Ni8N [Fm-3m], (111) surface, 16.4 Å film | HSE06 (remark: doubtful: it includes the strain energy of another functional's geometry) | surface energy 0.6 J/m2
hafnium zirconium iridium antimonide Hf$_{3}$Zr$_{3}$IrSb$_{2}$ [P31m, trigonal], neutral Zr antisite on the Hf site (ZrHf), 27-atom cell, from the pure elements | r2SCAN+SOC (remark: doubtful: it includes the strain energy of another functional's geometry) | defect formation energy -0.1 eV
calcium scandium bismuth oxide Ca$_{2}$ScBiO$_{6}$ [P2$_{1}$/c, monoclinic], (010) slab, 5.8 Å film | r2SCAN | ionization energy 6.0 eV
NiBi2 [Pa-3], (110) surface, 9.2 Å film | LDA | density of states within about 0.4 eV of the Fermi level 0.621 states/eV per atom
TiMnRuAl intermetallic [F$\bar{4}$3m, cubic], (110) slab, 8.4 Å film | PBEsol+DMFT | largest lasting moment of a d shell in the paramagnet 3.267 μB | largest instantaneous moment of a d shell 3.463 μB
La2Y2Ge2O [I4/mmm] | SevenNet-0 (machine-learned potential) | volume 25 Å³/atom
platinum boride Pt$_{2}$B [Fddd, orthorhombic], neutral H at an interstitial site (H$_{i}$), 24-atom cell | PBEsol | density of states within about 0.4 eV of the Fermi level 0.264 states/eV per atom
manganese mononitride(110) [I4/m, tetragonal], 15.8 Å film | PBEsol | work function 5.4 eV
Zr2ZnAl [Amm2], (010) surface, 10.1 Å film | HSE06 | work function 3.3 eV
Ba3In2Ge2 [Immm], (010) surface, 10.1 Å film | HSE06 | work function 2.7 eV
Ta$_{3}$Pd$_{7}$Au$_{2}$ intermetallic [I4/mmm, tetragonal], W incorporated on the Ta sublattice (WTa) (next to 12 Pd), 1 in 6 | r2SCAN | density of states within about 0.4 eV of the Fermi level 0.516 states/eV per atom
Zn$_{2}$HgS$_{2}$Se [P3m1, trigonal], neutral Se vacancy (VSe) (next to 1 Hg and 3 Zn), 36-atom cell, from the pure elements | r2SCAN | defect formation energy 2.3 eV
palladium tin antimonide Pd$_{2}$Sn$_{4}$Sb [R$\bar{3}$m, rhombohedral], Cu incorporated on the Pd sublattice (CuPd), 1 in 8 | r2SCAN | substitution energy 1.1 eV
Ga4NP3 [R3m], Sb substituting for P (site 2 of 3), 1 in 12 | PBEsol | substitution energy 1.6 eV
Ba$_{2}$Ca$_{2}$PBiO [I4mm, tetragonal], neutral P vacancy (VP), 35-atom cell | r2SCAN+D3(BJ)-ATM (remark: doubtful) | net spin moment of the cell 0.500 μB | largest spin moment on one atom 0.022 μB
L12 Rh$_{3}$Nb | LDA+SOC | density of states within about 0.4 eV of the Fermi level 0.636 states/eV per atom
Ga2Al3N5 [I-4m2], neutral Ga vacancy, 50-atom cell | HSE06 | computed widest gap near the Fermi level 1.972 eV | computed gap between filled and empty levels 1.197 eV | net spin moment of the cell 3 μB | largest spin moment on one atom 0.611 μB; vs experiment: Ga2Al3N5 (alloy, P63mc): band gap = 5.0 eV (film, 10 K, band-edge photoluminescence peak)
Co$_{3}$Ag$_{2}$Cu$_{2}$ intermetallic [I4mm, tetragonal], (100) slab, 4.0 Å film | HSE06 | work function 4.0 eV
Sr$_{4}$N$_{2}$BrI [R$\bar{3}$m, rhombohedral], neutral Sr self-interstitial (Sr$_{i}$), 32-atom cell, from the pure elements | HSE06 (remark: doubtful: it includes the strain energy of another functional's geometry) | defect formation energy 5.3 eV
barium lanthanum titanium oxide Ba$_{2}$LaTi$_{2}$O$_{7}$ [I4/mmm, tetragonal], neutral H at an interstitial site (H$_{i}$), 24-atom cell | r2SCAN | largest shift of a host atom 0.258 Å
Sc$_{4}$RhNi$_{2}$ intermetallic [R$\bar{3}$m, rhombohedral], neutral Ni self-interstitial (Ni$_{i}$), 28-atom cell | OFR2 | density of states within about 0.4 eV of the Fermi level 0.621 states/eV per atom
Co$_{2}$NiCu intermetallic [I$\bar{4}$m2, tetragonal], (100) slab, 7.0 Å film | HSE12s | density of states within about 0.2 eV of the Fermi level 0.261 states/eV per atom | spin polarisation near the Fermi level 14.22 % | largest spin moment on one atom 2.390 μB
magnesium cadmium tin fluoride MgCdSn$_{2}$F$_{12}$ [I4/mmm, tetragonal] | PET-MAD-S 1.6+D3(BJ) (machine-learned potential) | bulk modulus 52 GPa
barium palladium arsenide BaPdAs [P$\bar{6}$m2, hexagonal], (11$\bar{2}$0) slab, 10.8 Å film | PBEsol+SOC | work function 3.4 eV